DFT results

Within DD-r2SCANH, SrZn2O3 (Immm) is found to have a computed bandgap energy of 4.02 eV.
tetragonal Mg3Sc4Ta (P4/mmm, no. 123) was studied in MS-B86bl, where its ΔE_f equals 0.04 eV/atom.
Within SOGGA, orthorhombic Au2NaPSe4 (I222, no. 23) (at 1.5 GPa) is found to have a volume of 22.7 Å^3/atom.
tetragonal CaN2Sn (I-42d, no. 122) was studied in mBJ, where its computed bandgap energy equals 2.62 eV. In the lab, CaN2Sn (R-3m) shows a band gap of 2.3 eV (UV-vis diffuse reflectance).
Within DFT (r2SCAN), Hf2InN (P63/mmc) (+1% biaxial strain in the (11-20) plane) is found to have a volume of 17.0 Å^3/atom.
rhombohedral AuLaO2 (R-3m, no. 166) was studied in DFT (r2SCAN), where its crystal density equals 7.874 g/cm3, its mean nearest-neighbor separation equals 2.112 angstrom, its cell length a equals 3.882 angstrom, its c-axis length equals 17.83 angstrom and its ⟨d⟩ from the Au site to its 2 NNs equals 2.001 angstrom.
tetragonal AlGeNaO4 (I-4, no. 82) was studied in DFT (r2SCAN), where its computed bandgap energy equals 4.83 eV.
rhombohedral Cd3HgMgSe5 (R3m, no. 160) was studied in r2SCAN0, where its computed bandgap energy equals 1.95 eV.
Within DFT (PBEsol), rhombohedral As2HgK2Na2 (R-3m, no. 166) is found to have a softest optical mode frequency at q = 0 (negative if unstable) of 34.84 1/cm.
Within hybrid DFT (HSE06), tetragonal FrI2K2ORb (I4mm, no. 107) is found to have a computed bandgap energy of 2.37 eV.
Within r2SCAN+D3(BJ)-ATM, orthorhombic Mo7Ta (Cmmm, no. 65) is found to have a ΔE_f of -0.07 eV/atom.
orthorhombic BiNb2Ta3 (Cmmm, no. 65) was studied in SevenNet-l3i5 (machine-learned potential) (remark: doubtful: it relaxed to a cell whose proportions differ from the given one's by over 8%), where its ΔE_f equals 0.21 eV/atom.
tetragonal MoSi (P4/nmm, no. 129) was studied in PET-OMAD-S (machine-learned potential), where its volume equals 13.8 Å^3/atom.
Within DFT (PBEsol), cubic MgNi3S4 (P-43m, no. 215) (shear strain of +3% between the [001] and [110] directions) is found to have a softest optical mode frequency at q = 0 (negative if unstable) of 97.96 1/cm.
Within DFT (PBEsol), BaNiZnAs2 (I-4m2) is found to have an incompressibility of 65 GPa.
rhombohedral Ga2O5Zn2 (R3m, no. 160) was studied in hybrid DFT (HSE06), where its conduction-band effective mass equals 0.26 m0.
Within DFT (r2SCAN), orthorhombic Ir5V3 (Amm2, no. 38) is found to have a cell length a of 4.331 angstrom, a lattice constant b of 5.433 angstrom, a c-axis length of 9.327 angstrom, a crystal density of 16.86 g/cm3 and a mean nearest-neighbor separation of 2.640 angstrom.
Within DFT (r2SCAN), rhombohedral AgBa2P (R3m, no. 160) is found to have a volume of 38.5 Å^3/atom.
hexagonal diamond Si (P63/mmc) (+3% biaxial strain in the (10-10) plane, other dimensions held) was studied in GW (G₀W₀@r2SCAN), where its computed bandgap energy equals 0.87 eV. Experiment gives unstrained Si (4-layer polytype, P63/mmc) a band gap of 1.2 eV (optical transmission).
Ta3Pd2 (I4/mmm) was studied in hybrid DFT (HSE06) (remark: doubtful: it includes the strain energy of another functional's geometry), where its ΔE_f equals -0.40 eV/atom.
hexagonal lanthanum oxide (P-3m1, no. 164) was studied in DD-RSH-CAM, where its computed direct band gap equals 6.633 eV. In the lab, La2O3 (C-form, Ia-3) shows an optical gap of 5.6 eV (film, onset of strong absorption, UV absorption edge).
orthorhombic Au2S3Si (Cmc2_1, no. 36) was studied in MACE-MPA-0+D3(BJ) (machine-learned potential) (remark: doubtful: it relaxed to a cell whose proportions differ from the given one's by over 8%), where its incompressibility equals 43 GPa.
Within DFT (PBEsol), rhombohedral magnesium cyanamide (R-3m, no. 166) (-1% strain applied along the [11-20] axis) is found to have a volume of 10.8 Å^3/atom.
trigonal Cd4Hg3MgS8 (P3m1, no. 156) was studied in DFT (PBEsol), where its elastic stiffness constant C13 equals 44.03 GPa, its elastic stiffness constant C33 equals 92.61 GPa, its elastic stiffness constant C44 equals 14.27 GPa, its VRH Poisson's ratio equals 0.373, its longitudinal wave velocity of the polycrystalline aggregate equals 3.835 km s⁻¹ and its polycrystalline shear wave velocity equals 1.724 km s⁻¹.
Within MACE-MPA-0 (machine-learned potential), rhombohedral GaMgNiSr (R3m, no. 160) is found to have a softest optical mode frequency at q = 0 (negative if unstable) of 79.59 1/cm.
Within PET-MAD-S 1.6 (machine-learned potential), rhombohedral Na4P2Sr (R-3m, no. 166) is found to have a ΔE_f of -0.66 eV/atom.
cubic GaLiPtTi (F-43m, no. 216) was studied in DFT (r2SCAN), where its cell length a equals 6.097 angstrom, its crystal density equals 9.368 g/cm3 and its mean nearest-neighbor separation equals 2.640 angstrom.
Within hybrid DFT (HSE06), tetragonal Br4I2K2Te (I4/m, no. 87) is found to have a computed bandgap energy of 2.35 eV.
Within hybrid DFT (HSE06), orthorhombic AgBiCl2S (Cmcm, no. 63) is found to have a computed bandgap energy of 1.99 eV.
orthorhombic CdMnSe2 (Pmm2, no. 25) was studied in MACE-MPA-0 (machine-learned potential) (remark: not the ground state; without LO-TO splitting), where its highest-frequency Γ mode without LO–TO splitting equals 200 1/cm.
Within r2SCAN+D3(BJ), In4SeS3 (Cm) (-1% biaxial strain in the (100) plane) is found to have a softest optical mode frequency at q = 0 (negative if unstable) of 45.72 1/cm.
orthorhombic TiW (Cmmm, no. 65) was studied in hybrid DFT (HSE06), where its N(E) within ~0.2 eV of E_F equals 1.039 states/eV per atom and its Fermi velocity averaged over the Fermi surface equals 4.795 10⁵ m/s.